ZrTiO4 (P2/c), +2.4% biaxial strain in the (001) plane by DFT-PBEsol -> computed smallest valence-to-conduction band gap at the same k-point 2.548 eV; vs observed: unstrained ZrTiO4 (alloy, Pbcn): band gap 3.65 eV (diffuse reflectance at room temperature)
titanium orthosilicate (#216) by DFT-PBEsol -> computed smallest valence-to-conduction band gap at the same k-point 4.229 eV
Ga3InO6 (Cm), at 5 GPa by HSE06@PBE -> computed smallest valence-to-conduction band gap at the same k-point 3.597 eV; vs observed: In0.5Ga1.5O3 (alloy, monoclinic beta-Ga2O3 type (dominant), C2/m): band gap 4.55 eV (film)
InBN2 (#156) by HSE03 -> computed smallest valence-to-conduction band gap at the same k-point 1.747 eV
PbGeO2 (#129) by hybrid DFT (HSE06) -> computed smallest valence-to-conduction band gap at the same k-point 2.355 eV
tetrachlorostannane (#13) by DFT (LDA) -> computed smallest valence-to-conduction band gap at the same k-point 2.118 eV
InAlN2 (#8) by PBE+D3 -> computed smallest valence-to-conduction band gap at the same k-point 1.136 eV; vs observed: Al0.5In0.5N (alloy, wurtzite, P63mc): optical gap 2.56 eV (film, sputtered on sapphire, degenerate n-type 10^20-10^21 cm-3, Burstein-Moss shifted)
In2Au2O3S3 (#5) by RPBE -> computed smallest valence-to-conduction band gap at the same k-point 0.992 eV
anatase-type zirconium(IV) oxide (#141) by DFT-PBEsol -> computed smallest valence-to-conduction band gap at the same k-point 4.128 eV; vs observed: ZrO2 (monoclinic, P21/c): smallest direct gap 5.3 eV (electron energy loss spectroscopy)
Hf2Ti3O10 (#166) by r²SCAN+rVV10 -> computed smallest valence-to-conduction band gap at the same k-point 1.946 eV
S (P3121) by hybrid DFT (HSE06) -> computed smallest valence-to-conduction band gap at the same k-point 3.688 eV
SnCSi2O8 (#71) by PBE+U -> computed smallest valence-to-conduction band gap at the same k-point 2.795 eV
HgZnS2 (#156) by hybrid DFT (HSE06) -> computed smallest valence-to-conduction band gap at the same k-point 1.368 eV
MgZn2O3 (#36), Cmc21 order with 56% unlike pairs by DFT-PBEsol -> computed smallest valence-to-conduction band gap at the same k-point 1.371 eV; vs observed: MgZn2O3 (alloy, P63mc): band gap 3.99 eV (film, optical transmission)
TiZrS4 (#156), +0.75% uniaxial strain along [11-20] by GW (G0W0@PBE) -> computed smallest valence-to-conduction band gap at the same k-point 1.436 eV
KNa2Cl3 (#71), +2% uniaxial strain along [100] by LDA (VWN) -> computed smallest valence-to-conduction band gap at the same k-point 4.625 eV
SnGe2SiO8 (#71) by DFT-PBE -> computed smallest valence-to-conduction band gap at the same k-point 1.815 eV
Sr2SnTiO6 (#123) by revPBE -> computed smallest valence-to-conduction band gap at the same k-point 2.426 eV
GaAl4PAs4 (#160), -1% biaxial strain in the (0001) plane by HSEsol -> computed smallest valence-to-conduction band gap at the same k-point 2.129 eV
YScInN3 (#156), -3% uniaxial strain along [0001], other dimensions held by GW (G0W0@PBE) -> computed smallest valence-to-conduction band gap at the same k-point 2.941 eV
InAl3N4 (#156) by DFT-PBEsol -> computed smallest valence-to-conduction band gap at the same k-point 1.149 eV
GaAlN2 (#156), on the lattice of InAlN2 by GW (G0W0@PBE) -> computed smallest valence-to-conduction band gap at the same k-point 2.514 eV
Li6CaCl8 (#225) by DFT-PBEsol -> computed smallest valence-to-conduction band gap at the same k-point 5.941 eV
orthorhombic stannous selenide (#62), +2.4% biaxial strain in the (100) plane by rev-vdW-DF2 -> computed smallest valence-to-conduction band gap at the same k-point 0.897 eV; vs observed: unstrained SnSe (orthorhombic layered, Pnma): smallest direct gap 1.06 eV (single crystal, 300 K, spectroscopic ellipsometry)